Computed values

Q: What does SCAN give for a neutral Li_i center in triclinic Pb4S3Se in No. 2 (32-atom cell)?
A: The calculated widest gap near the Fermi level is 0.656 eV and the calculated gap between filled and empty levels is 0.000 eV.

Task: estimate the AM05 result for a neutral Vac_Y center in rhombohedral LiYPo2 in No. 166 (28-atom cell).
Answer: calculated widest gap near the Fermi level 0.673 eV and calculated gap between filled and empty levels 0.000 eV

Q: What does DFT-HSE06 give for tetragonal Zr3SiO8 in No. 121?
A: The calculated widest gap near the Fermi level is 5.677 eV and the calculated gap between filled and empty levels is 5.677 eV.

Task: estimate the r²SCAN-L result for rhombohedral CdSe in No. 160.
Answer: calculated widest gap near the Fermi level 0.914 eV and calculated gap between filled and empty levels 0.914 eV
When CdSe (hexagonal, point group 6mm) is measured, the band gap is 1.67 eV (single crystal, 298 K, direct).

Q: What does vdW-DF-C09 give for antifluorite Ca2Sn?
A: The calculated widest gap near the Fermi level is 1.253 eV and the calculated gap between filled and empty levels is 1.253 eV.
In experiments on Ca2Sn (PbCl2 type, Pnma), the band gap is 0.9 eV.

Task: estimate the DFT-HSE06 result for a Se_Bi center in rhombohedral Rb2KAu3Bi2 in No. 166 (1 in 8).
Answer: calculated widest gap near the Fermi level 0.979 eV and calculated gap between filled and empty levels 0.000 eV

Q: What does DFT-HSE06 give for Te substituting for Se (site 3 of 4) in Cd2ZnSSe2 in Pm (1 in 8)?
A: The calculated widest gap near the Fermi level is 1.553 eV and the calculated gap between filled and empty levels is 1.553 eV.

Q: What does DFT-r2SCAN give for H2CuSe2O6 in P21/c (remark: not the ground state)?
A: The calculated widest gap near the Fermi level is 1.824 eV and the calculated gap between filled and empty levels is 1.240 eV.

Task: estimate the r²SCANh result for a Se_S center (site 1 of 2) in monoclinic AuAgS4 in No. 13 (1 in 16).
Answer: calculated widest gap near the Fermi level 1.054 eV and calculated gap between filled and empty levels 1.054 eV

Q: What does DFT-r2SCAN give for a Ni_P center (site 3 of 4) in beta-ZnP2 in No. 14 (1 in 16)?
A: The calculated widest gap near the Fermi level is 0.301 eV and the calculated gap between filled and empty levels is 0.000 eV.
Experiment gives undoped ZnP2 (beta, monoclinic, P21/c) a band gap of 1.6 eV (exciton optical spectroscopy).

Q: What does DFT-HSE06 give for a neutral Zn_Te center in tetragonal Zn4S3Te in No. 115 (32-atom cell)?
A: The calculated widest gap near the Fermi level is 1.191 eV and the calculated gap between filled and empty levels is 1.191 eV.

Task: estimate the DFT-HSE06 result for α-NiMoO4 in C2/m.
Answer: calculated widest gap near the Fermi level 3.996 eV, calculated gap between filled and empty levels 3.996 eV and largest spin moment on one atom 1.717 μB
Experimentally, it has a band gap of 2.35 eV (monoclinic alpha-NiMoO4, powder, UV-Vis absorption) and an ordered moment of 1.45 μB (for Ni, 1.5 K, neutron powder diffraction).

Q: What does DFT-HSE06 give for a Mo_Nb center in orthorhombic KNbO3 in No. 38 (1 in 6)?
A: The calculated widest gap near the Fermi level is 2.438 eV and the calculated gap between filled and empty levels is 0.000 eV.

Q: What does DFT (LDA) give for a neutral Vac_K center (8-fold site) in monoclinic K2NaBP2 in No. 12 (36-atom cell)?
A: The calculated widest gap near the Fermi level is 1.680 eV and the calculated gap between filled and empty levels is 0.000 eV.

Q: What does DFT-PBEsol give for rhombohedral NaRhSe2 in No. 166?
A: The calculated widest gap near the Fermi level is 0.491 eV and the calculated gap between filled and empty levels is 0.491 eV.

Q: What does DFT-HSE06 give for a neutral Mg-on-Zn antisite (site 5 of 6) in MgZn6O7 in R3m (42-atom cell)?
A: The calculated widest gap near the Fermi level is 2.699 eV and the calculated gap between filled and empty levels is 2.699 eV.

Q: What does DFT-r2SCAN give for a Br_Cl center (4-fold site) in monoclinic RbBeCl3 in No. 12 (1 in 18)?
A: The calculated widest gap near the Fermi level is 6.160 eV and the calculated gap between filled and empty levels is 6.160 eV.

Task: estimate the GW (G0W0 from r²SCAN) result for 2H-SnS2.
Answer: calculated widest gap near the Fermi level 2.441 eV and calculated gap between filled and empty levels 2.441 eV
Measurements on SnS2 (P-3m1) find a band gap of 2.2 eV (298 K, direct).

Task: estimate the DFT-HSE06 result for GeSi3 in Pm.
Answer: calculated widest gap near the Fermi level 0.791 eV and calculated gap between filled and empty levels 0.791 eV

Task: estimate the DFT (LDA) result for a neutral Vac_Ga center in tetragonal GaAl4P4As in No. 82 (40-atom cell).
Answer: calculated widest gap near the Fermi level 1.132 eV and calculated gap between filled and empty levels 0.000 eV

Q: What does HSE06+D3(BJ) give for a neutral S_Se center (site 3 of 3) in monoclinic Hf2Zr2S5Se3 in No. 6 (24-atom cell)?
A: The calculated widest gap near the Fermi level is 1.209 eV and the calculated gap between filled and empty levels is 1.209 eV.

Q: What does DFT-HSE06 give for a Sn_Si center (11-fold site) in triclinic Fe3Al2Si3 in No. 2 (4.17% Sn)?
A: The calculated widest gap near the Fermi level is 0.968 eV and the calculated gap between filled and empty levels is 0.968 eV.
Experimentally, undoped Fe3Al2Si3 (P-1) has a band gap of 0.18 eV (polycrystal, Arrhenius plot of resistivity).

Task: estimate the DFT-HSE06 result for a Mg_W center in orthorhombic Ba2WO5 in No. 62 (1 in 4) (remark: doubtful: the cell isn't fully relaxed).
Answer: calculated widest gap near the Fermi level 0.839 eV, calculated gap between filled and empty levels 0.341 eV, net spin moment of the cell 4 μB and largest spin moment on one atom 0.823 μB
Experimentally, undoped Ba2WO5 (Pnma) has a band gap of 3.9 eV (powder, UV-vis diffuse reflectance).

Q: What does DFT (LDA) give for monoclinic MgZn3W4O16 in No. 3?
A: The calculated widest gap near the Fermi level is 2.966 eV and the calculated gap between filled and empty levels is 2.966 eV.

Q: What does DSH give for CdZnIn4O8 in R3m?
A: The calculated widest gap near the Fermi level is 3.119 eV and the calculated gap between filled and empty levels is 3.119 eV.

Q: What does DFT-HSE06 give for cubic Cs2PoBr6 in No. 225?
A: The calculated widest gap near the Fermi level is 3.479 eV and the calculated gap between filled and empty levels is 3.479 eV.

Task: estimate the HISS result for monoclinic HfSn3O8 in No. 3.
Answer: calculated widest gap near the Fermi level 5.201 eV and calculated gap between filled and empty levels 5.201 eV

Task: estimate the DFT (LDA) result for a Ga_Al center (site 1 of 2) in defect chalcopyrite CdAl2Se4 (1 in 10).
Answer: calculated widest gap near the Fermi level 1.986 eV and calculated gap between filled and empty levels 1.986 eV
Experiment gives undoped CdAl2Se4 (I-4) a band gap of 3.08 eV (13 K, optical energy gap).

Q: What does r²SCAN-L give for a P_Mg center in orthorhombic MgAl2O4 in No. 63 (25% P) (remark: doubtful)?
A: The calculated widest gap near the Fermi level is 2.109 eV.

Q: What does DFT-HSE06 give for a neutral Zn_Cd center in hexagonal MgCdZnSe3 in No. 186 (36-atom cell)?
A: The calculated widest gap near the Fermi level is 2.118 eV and the calculated gap between filled and empty levels is 2.118 eV.

Q: What does TPSS give for a neutral Li_i center in trigonal Sn12GeSiO16 in No. 156 (30-atom cell)?
A: The calculated widest gap near the Fermi level is 1.643 eV and the calculated gap between filled and empty levels is 0.000 eV.

Task: estimate the PBE0 result for Cu2ZnSiSe2Te2 in Fmm2.
Answer: calculated widest gap near the Fermi level 1.536 eV and calculated gap between filled and empty levels 1.536 eV